With DFT (PBEsol), we obtain for Hg2Cd4S3Se3 (space group P3m1) a bulk modulus of 56 GPa.

Calculations on HfAuGa (space group F-43m) with PET-OMat-S (machine-learned potential) yield a formation energy of -0.50 eV per atom.

With DFT (PBEsol), we obtain for CsNaMoCl6 (space group P312) a density of states within about 0.2 eV of the Fermi level of 0.815 states/eV per atom, a spin polarisation near the Fermi level of 100 %, a shear modulus (Hill average) of 3.12 GPa, a Young's modulus (Hill average) of 8.60 GPa, an elastic constant C11 of 16.63 GPa and an elastic constant C12 of 11.60 GPa.

Measurements on B (R-3m) find a volume of 7.32 Å³/atom (diffraction). Calculations on alpha-B (space group R-3m) with DFT (PBEsol) yield a volume of 7.2 Å³ per atom.

With optB88-vdW, we obtain for ZnZrO3 (zinc zirconate) (space group Pnma) a calculated band gap of 3.11 eV.

Calculations on CaYPd6Au4 (space group Immm) with hybrid DFT (HSE06) yield a calculated band gap of 0.00 eV.

With PET-OMat-S (machine-learned potential), we obtain for Ni2CuAl3 (space group Cmmm) (remark: without LO-TO splitting) a highest zone-center phonon frequency of 330 cm⁻¹.

Calculations on FePd (iron palladium) (space group I41/amd) with MEAM (force field) yield an elastic constant C44 of 49.58 GPa and a Poisson's ratio (Hill average) of 0.389.

Calculations on ordered Cs0.4Li0.6At (space group C2/m) with DFT (PBEsol) yield a volume of 40.2 Å³ per atom.

Calculations on In4GaP2Sb3 (space group R3m) ((0001)-plane biaxial strain: +0.8%) with vdW-DF-cx yield an energy relative to the unstrained cell of 1.231 meV/atom and a mean in-plane stress, positive in tension of 0.789 GPa.

Calculations on Cd4SSe2Te (space group P4mm) with DFT (r2SCAN) yield a density of states within about 0.2 eV of the Fermi level of 0.093 states/eV per atom, a shear modulus (Hill average) of 22.94 GPa, a Young's modulus (Hill average) of 60.30 GPa, an elastic constant C11 of 106.2 GPa, an elastic constant C12 of 46.22 GPa and an elastic constant C13 of 44.41 GPa.

With rev-vdW-DF2, we obtain for SiC (space group Cmmm) (+4.5% shear strain between [010] and [100]) an energy relative to the unstrained cell of 1.122 meV/atom and a shear stress of 0.577 GPa.